First-principles data

potassium silver bromide KAgBr2 [P-3m1, #164] by PET-MAD-S 1.6 (machine-learned potential) => atomic volume 29 Å³/atom
In2TeSe [R3m], -4.5% biaxial strain in the (0001) plane by PBE+D3(BJ) => atomic volume 30 Å³/atom
lead tin titanium oxide Pb2SnTiO6 [Imm2, #44] by MACE-MPA-0 (machine-learned potential) => atomic volume 14 Å³/atom
cesium rubidium platinum iodide CsRbPtI6 [F-43m, #216], -1.6% biaxial strain parallel to (111) by GGA-PBEsol => atomic volume 38 Å³/atom
titanium vanadium oxide Ti3VO8 [C2/m, #12], -1.5% biaxial strain parallel to (100) by MACE-MPA-0 (machine-learned potential) => atomic volume 11 Å³/atom
zinc indium aluminum oxide Zn3InAlO6 [R3m, #160] by SevenNet-l3i5 (machine-learned potential) => atomic volume 12 Å³/atom
chromium cobalt bromide CrCoBr4 [Cmmm, #65], under 2 GPa by GGA-PBEsol => atomic volume 22 Å³/atom
ordered GaAs0.5Sb0.5 [R3m, #160] by GGA-PBEsol => atomic volume 26 Å³/atom
ordered WS1.5Se0.5 [Cm, #8] by GFN1-xTB (tight binding) => atomic volume 17 Å³/atom
rock-salt lithium chloride [Fm-3m, #225] by GGA-PBE => atomic volume 17 Å³/atom [experiment: volume = 17.00 Å³/atom (diffraction)]
TiN (titanium(III) nitride), -1.5% biaxial strain parallel to (110) by GFN1-xTB (tight binding) => atomic volume 9 Å³/atom [experiment: unstrained TiN (Fm-3m): volume = 9.51 Å³/atom (diffraction)]
hafnium zirconium aluminum nitride HfZr2AlN4 [Pmm2, #25] by GGA-PBEsol => atomic volume 11 Å³/atom
ordered Ga1.5Al0.5O3 [R3, #146], +3% biaxial strain parallel to (0001) by MACE-MPA-0 (machine-learned potential) => atomic volume 10 Å³/atom
Cs2AgSbI6 (caesium silver antimony iodide) [P4/mmm, #123], under 6 GPa by PBE+D3(BJ) => atomic volume 36 Å³/atom
Al2InSb2As [Imm2, #44] by GGA-PBEsol => atomic volume 29 Å³/atom
CuAu-I ordered In0.5Ga0.5As [P-4m2, #115], +0.75% biaxial strain parallel to (001) by PBE+D3(BJ) => atomic volume 26 Å³/atom